Formula & Symmetry & System & Method & Remark & Result & lab value \\
\hline
Ni$_3$Co$_7$Fe$_2$ & #8 & - & SevenNet-0 (machine-learned potential) & - & lowest ω$_{opt}$(Γ) (< 0 if imaginary) 91.79 1/cm & - \\
Pd3TeSSe4 & P3m1 & +1.5% biaxial strain in the (0001) plane, other dimensions held & r²SCAN-L & - & D(E) averaged from about 0.2 eV below to about 0.2 eV above E$_F$ 0.440 states/eV per atom & - \\
Sn$_2$Fe$_2$Ag$_4$Se$_7$S & #6 & at a pressure of 4 GPa & HSE06 & - & computed minimum direct band gap 1.273 eV; maximum local spin moment 3.463 μB & - \\
AgMnF3 & #221 & - & r2SCAN & doubtful & cell volume per atom 13.7 Å³/atom & - \\
Zr$_2$LaCd$_3$ & #123 & - & r2SCAN & - & cell volume per atom 23.5 Å³/atom & - \\
Sn$_4$Ni$_8$CaSr & #97 & +0.8% biaxial strain parallel to (110) & PBEsol+DMFT & - & maximum dynamically screened moment of a d shell in the paramagnetic state 0.078 μB; maximum equal-time d-shell moment 0.958 μB; quasiparticle mass enhancement 1.360 & - \\
Zn$_2$SnCuO$_4$ & #10 & - & MACE-MPA-0 (machine-learned potential) & - & cell volume per atom 13.3 Å³/atom & - \\
Mg2Cd2ZnS5 & Imm2 & - & r2SCAN & - & E$_{onset}$ (α = 10 μm⁻¹) 3.847 eV; reflectance R at λ = 589 nm 16.12 %; index of refraction at 589 nm 2.341; optical extinction coefficient at a wavelength of 589 nm 0.000; index of refraction at 193 nm 2.444; optical extinction coefficient at a wavelength of 193 nm 1.539 & - \\
CIN & #59 & at a pressure of 1.5 GPa & PET-OMat-S+D3(BJ) (machine-learned potential) & doubtful: it relaxed to a cell whose proportions differ from the given one's by over 8%; without LO-TO splitting & highest optical phonon frequency at Γ 2224 1/cm & CIN (R3m) at ambient pressure: highest zone-centre phonon = 2172 cm⁻¹ (78 K, Raman) \\
gamma-CsPbI3 & Pnma & - & HSE06 & - & computed minimum direct band gap 3.289 eV & - \\
Co$_3$FeSc$_2$ & #166 & +0.8% biaxial strain parallel to (0001) & PBEsol & - & D(E) averaged from about 0.2 eV below to about 0.2 eV above E$_F$ 1.163 states/eV per atom; electron spin polarization in an energy window around E$_F$ -20.47 %; maximum local spin moment 1.958 μB; MCA energy (positive for easy-axis anisotropy) -0.084 meV per atom; magnetocrystalline anisotropy energy density (positive for an easy axis) -1.015 MJ/m³; m$_L$ (most magnetic element) 0.041 μB & - \\
Rh$_4$Ti$_4$Sb$_3$As & #215 & - & r2SCAN & - & orientationally averaged effective hole mass (harmonic average) 0.617 m_0 & - \\
Sn$_3$TiTeS$_7$ & #6 & - & r²SCAN+D3(BJ) & - & ΔE$_f$ -0.72 eV/atom & - \\
C$_6$H$_6$N$_2$O$_2$Te & #2 & - & PET-OMat-S+D3(BJ) (machine-learned potential) & without LO-TO splitting & highest optical phonon frequency at Γ 3326 1/cm & - \\
SnSr$_2$O$_4$ & #138 & +1% axial strain along [001] at fixed cross-section & PBEsol & - & E$_{onset}$ (α = 10 μm⁻¹) 3.970 eV; reflectance R at λ = 589 nm 12.66 %; index of refraction at 589 nm 2.105; optical extinction coefficient at a wavelength of 589 nm 0.000; index of refraction at 193 nm 2.255; optical extinction coefficient at a wavelength of 193 nm 0.946 & - \\
RhIrMnHf & #216 & - & RPA@PBEsol & doubtful: it includes the strain energy of another functional's geometry & ΔE$_f$ -0.75 eV/atom & - \\
LiYBaSe$_3$ & #11 & - & LDA & - & orientationally averaged effective hole mass (harmonic average) 0.791 m_0 & - \\
Ga$_2$Y$_2$Sc$_3$N$_7$ & #160 & at a pressure of 3 GPa & r2SCAN & - & volumetric change -1.446 % & - \\
Bi$_2$Zn & #164 & strained +5.4% in shear between [1$\bar{1}$00] and [0001] & r2SCAN & doubtful: the cells may differ in a second way, such as a distortion that only some of them made, so their differences needn't come from the stated change & D(E) averaged from about 0.2 eV below to about 0.2 eV above E$_F$ 0.357 states/eV per atom & - \\
SmNaRb$_2$Cl$_6$ & #225 & - & PET-OMat-S (machine-learned potential) & - & ΔE$_f$ -2.26 eV/atom & - \\
Zn$_3$Cu$_2$Ni$_3$ & #71 & - & PET-OMat-S (machine-learned potential) & - & ΔE$_f$ -0.16 eV/atom & - \\
CaTiO3 & P4mm & - & rev-vdW-DF2 & - & conduction-band effective mass 0.63 m_0 & - \\
NiGeS$_2$ & #129 & - & PBEsol+DMFT & - & maximum dynamically screened moment of a d shell in the paramagnetic state 0.077 μB; maximum equal-time d-shell moment 0.922 μB; quasiparticle mass enhancement 1.189 & - \\
NiAgF$_4$ & #14 & up-up-down-down magnetic structure & PBEsol & - & net magnetization 0.00 μ_B/atom & - \\
Fr2NiH4 & I4/mmm & - & HLE17 & - & E$_{onset}$ (α = 10 μm⁻¹) 4.402 eV; reflectance R at λ = 589 nm 7.799 %; index of refraction at 589 nm 1.775; optical extinction coefficient at a wavelength of 589 nm 0.001; index of refraction at 193 nm 1.618; optical extinction coefficient at a wavelength of 193 nm 0.223 & - \\
Pd$_2$Te & #194 & - & r2SCAN & - & cell parameter a 3.954 Å; lattice constant c 8.654 Å; density ρ 9.651 g/cm3; average nearest-neighbor distance 2.696 Å & - \\
SbGaS$_2$Se & #36 & - & PBEsol+D3(BJ) & - & cell volume per atom 23.4 Å³/atom & - \\
Pd6Si & P4/mmm & at 4 GPa & PBEsol & - & D(E) averaged from about 0.2 eV below to about 0.2 eV above E$_F$ 0.603 states/eV per atom & - \\
Ag2PbGeO4 & P-6m2 & - & PBEsol & - & computed minimum direct band gap 0.961 eV & - \\
Sc3Ni & Cmcm & -1.5% biaxial strain in the (001) plane & PBEsol & - & cell volume per atom 19.6 Å³/atom & - \\
PbGeSi & #164 & +2.4% biaxial strain parallel to (0001) & PBEsol & - & D(E) averaged from about 0.2 eV below to about 0.2 eV above E$_F$ 0.513 states/eV per atom; mean in-plane stress (negative in compression) 1.613 GPa & - \\
LiIrNiGa & F-43m & - & PBEsol & - & D(E) averaged from about 0.2 eV below to about 0.2 eV above E$_F$ 0.344 states/eV per atom; mean carrier speed at the Fermi energy 6.474 10⁵ m/s; Hill-averaged shear modulus G$_H$ 73.24 GPa; Young's modulus E in the Hill approximation 192.7 GPa; C11 232.4 GPa; C12 144.6 GPa & - \\